Computed values

When As2Ga4NP (Amm2, no. 38) is calculated with HISS, the average volume per atom is 19 Å³/atom.
When intermetallic Cr3MnAl2 (P4mm, no. 99) is calculated with DFT-LDA, the average volume per atom is 12 Å³/atom.
We ran DFT (PBEsol) on intermetallic PdNiAgIn2 (P3m1, no. 156) (P = 4 GPa) and found that its average volume per atom is 17 Å³/atom.
We ran GAM on titanium tin sulfide (TiSn3S8) (R-3m, no. 166) and found that its average volume per atom is 24 Å³/atom.
We ran vdW-DF on sodium calcium lead bromide (Na2CaPbBr6) (R3, no. 146) and found that its average volume per atom is 35 Å³/atom.
We ran r²SCAN+D3(BJ)-ATM+SOC on HSbSr (P21/m, no. 11) and found that its average volume per atom is 26 Å³/atom.
When sodium lithium cadmium oxide (NaLiCdO2) (C2/m, no. 12) is calculated with HSE06 hybrid DFT, the average volume per atom is 13 Å³/atom.
We ran PET-OMat-S (machine-learned potential) on CsH4Rb3Se4 (P1, no. 1) and found that its average volume per atom is 32 Å³/atom.
Experimentally, InGaO3 (P63/mmc) has a volume of 11.42 Å³/atom (diffraction). When hexagonal InGaO3 (P63/mmc) is calculated with optB86b-vdW, the average volume per atom is 12 Å³/atom.
When GaAl2PAs2 (P3m1) (at 1 GPa) is calculated with DFT (PBEsol), the average volume per atom is 22 Å³/atom.
In experiments on IrGa (Pm-3m), the volume is 13.55 Å³/atom (diffraction). When intermetallic IrGa (P63/mmc, no. 194) is calculated with LAK, the average volume per atom is 17 Å³/atom.
We ran DFT (PBEsol) on Na2YScSeS3 (Pm) and found that its average volume per atom is 22 Å³/atom.